First-principles data

| Compound | Symmetry | Case | Theory | Remark | ΔEf [eV] | measured |
|---|---|---|---|---|---|---|
| defect chalcopyrite CdIn2Se4 | I-4 | neutral Cd interstitial, 35-atom cell, from the pure elements | DFT (r2SCAN) | - | 1.64 | - |
| MgZnO2 | Cm | neutral O vacancy (site 3 of 8), 32-atom cell, from the pure elements | DFT (r2SCAN) | - | 5.22 | - |
| Pd | I4/mmm | neutral Pd vacancy, under +1% of biaxial strain in the (001) plane, 27-atom cell, from the pure elements | DFT (PBEsol) | - | 1.51 | Pd (Fm-3m): vacancy formation energy 1.85 eV (by positron annihilation) |
| BN | Fmm2 | neutral N-site vacancy, B-rich limit, 24-atom supercell | DFT-LDA | doubtful: it includes the strain energy of another functional's geometry | 5.51 | - |
| O7ScSi2Y | C2/m | neutral O-site vacancy (site 5 of 5), relative to the pure elements, supercell of 44 atoms | DFT (PBEsol) | - | 5.84 | - |
| MgO3Ti | C2/m | neutral O-site vacancy (3-fold site), relative to the pure elements, supercell of 30 atoms | MACE-MPA-0 (machine-learned potential) | - | 5.37 | - |
| GeSiW | I4mm | neutral W-site vacancy, 27-atom supercell at -1% equibiaxial strain parallel to (001), pure elements as reservoirs | DFT (r2SCAN) | doubtful: it includes the strain energy of another functional's geometry | 2.42 | - |
| briartite (Cu2FeGeS4) | - | neutral Cu-site vacancy, relative to the pure elements, supercell of 32 atoms | DFT (PBE) | not the ground state | 0.52 | - |